DFT results

| formula | space group | case | functional | remark | result | measured |
|---|---|---|---|---|---|---|
| ZrIrSi | P-62m | - | r2SCAN | - | density 10.80 g/cm³; energy above competing phases 36 meV/atom; cohesive energy 6.99 eV/atom; states at Fermi level 0.46 per eV per atom | - |
| RbAgF4 | I4/mcm | - | r2SCAN | - | volume 18.2 Å³ per atom | - |
| layered LiVO2 | R-3m | - | r2SCAN+rVV10 | - | volume 8.7 Å³ per atom | - |
| thallium palladium fluoride (Tl2PdF4) | C2/m | - | r2SCAN | - | formation energy -1.74 eV per atom | - |
| Mn5Co8Ge3 | Cmmm | - | r2SCAN | - | magnetic moment 1.44 μB per atom | - |
| BiSc2Se3I3 | Pmmn | - | r2SCAN+D4 | - | magnetic moment 0.00 μB per atom | - |
| LiBeBO3 | P1 | - | r2SCAN | - | magnetic moment 0.00 μB per atom | - |
| lutetium vanadium rhenium silicide (Lu2VRe2Si4) | P21/c | - | PBE | - | calculated band gap 0.00 eV | - |
| Hf2TeBr6 | C2/m | - | r2SCAN+rVV10 | - | calculated band gap 1.80 eV | - |
| sodium cadmium sulfide (Na8Cd3S7) | Cm | - | r2SCAN | - | calculated band gap 1.80 eV | - |
| RbVOF3 | P4mm | - | r2SCAN+rVV10 | - | volume 15.7 Å³ per atom | RbVOF3 (Pbam): volume = 15.86 Å³/atom (93 K, diffraction) |
| Sr3Fe2O7 | Cmcm | - | r2SCAN | the magnetic order is undecided | magnetic moment 0.00 μB per atom | - |
| HfNbBe4 intermetallic | F-43m | - | r2SCAN | - | magnetic moment 0.37 μB per atom | - |
| copper aluminum tin selenide (CuAlSnSe4) | P222 | - | HSEsol | - | formation energy -0.62 eV per atom | - |
| RbP2N3S | P21 | - | r2SCAN+rVV10 | - | magnetic moment 0.00 μB per atom | - |
| titanium iridium germanide (TiIrGe) | Pnma | without spin polarization | r2SCAN | - | bulk modulus 205 GPa | - |